1. Hf6NiAs2 in P-62m, hexagonal: HISS atomic volume 18.7 Å³ per atom
2. delafossite cuprous aluminate in R-3m, rhombohedral, uniaxial [0001] strain of +1%: LAK (remark: doubtful) hole effective mass (harmonic mean over directions) 2.442 m_0; vs measured: unstrained CuAlO2 (delafossite 3R, R-3m): hole mass 0.9 m_e (single crystal, in the basal plane, 300 K, ARPES)
3. Ag8Al3Ga3 in Pm, monoclinic, Pm atomic arrangement with 29% mixed pairs: LDA mean density of states in a window of roughly ±0.4 eV centred on EF 0.287 states/eV per atom
4. TiNi2Pd2Cu3 in P4mm: PET-OMat-S (machine-learned potential) C44 99.88 GPa, νH 0.323, polycrystalline longitudinal sound velocity 5.238 km s⁻¹, transverse elastic wave velocity in the polycrystal 2.679 km s⁻¹, Debye temperature from elastic constants 381.7 K
5. LiAgHgSnS3Te in Cm, monoclinic: PBEsol ΔE relative to the P1 configuration 37.81 meV atom⁻¹
6. ZrSnPt2Se8 in P1, triclinic: rev-vdW-DF2 (remark: doubtful: the gap is so narrow that the bands may be inverted) me* 0.65 m_0
7. SiSeO in P31, trigonal: TASK theoretical band gap Eg 4.21 eV
8. Sc6AsP2Sb3 in C2/m, monoclinic, -1.5% equibiaxial strain in (010): r²SCAN a-axis lattice constant 6.724 Å, length of lattice vector b 11.95 Å, unit-cell parameter c 6.879 Å, theoretical density 4.905 g cm⁻³, avg. NN distance rNN 2.721 Å, shortest P nearest-neighbour distance 2.657 Å